Computed values

Formula & Space group & Case & Method & Calculated band gap [eV] & observed \\
\hline
RuO2 & P42/mnm & +1.8% shear strain between [110] and [001] & HSE12s & 0.00 & unstrained RuO2 (P42/mnm): band gap 0 eV (a metal, no gap) \\
ScCu$_3$Al$_2$O$_6$ & P$\bar{3}$m1 & - & evGW0@r2SCAN & 3.43 & - \\